Formula & Symmetry & System & measured & Functional & Result \\
\hline
Al$_{2}$PtPd & No. 123 & constrained to the Mg$_{2}$PtPd lattice & - & HSE12s & density of states within about 0.2 eV of the Fermi energy 0.332 states/eV per atom; average Fermi velocity 9.030 10⁵ m/s \\
Heusler Co$_{2}$FeSi & - & ε = -3.6% along [001], all other strain components zero & unstrained Co2FeSi (L2_1 full Heusler, Fm-3m): ordered moment 2.6 μB (for Fe, 300 K, XMCD at L2) & OFR2 & density of states within about 0.2 eV of the Fermi energy 0.787 states/eV per atom; average Fermi velocity 2.906 10⁵ m/s; near-E$_{F}$ spin polarization -57.76 %; maximum atom-resolved spin moment 2.793 Bohr magnetons; energy difference ΔE with respect to the unstrained lattice 15.71 meV atom⁻¹; uniaxial stress (tension positive) -12.10 GPa \\
Mn$_{3}$Si$_{4}$ & No. 139 & - & - & DFT (PBEsol) & formation enthalpy -0.50 eV/atom \\
InBiO$_{4}$ & No. 65 & (001) in-plane biaxial strain of +1.5% & - & r2SCAN meta-GGA & largest O–ligand distance in the first coordination shell 2.216 Å; lattice strain perpendicular to the (001) planes -1.065 % \\
Sc$_{2}$RuFe & No. 123 & - & - & HSE06 hybrid DFT & net spin moment 0.55 μ_B/atom \\
Ba$_{2}$TiSnO$_{6}$ & No. 225 & under an applied pressure of 3 GPa & - & MS1 & average volume per atom 13.3 A^3/atom \\
Ag$_{5}$Sn & No. 155 & - & - & r2SCAN-L & formation enthalpy 0.02 eV/atom \\
GdCuO2 & R-3m & - & - & DD-RSH-CAM & maximum atom-resolved spin moment 6.986 Bohr magnetons \\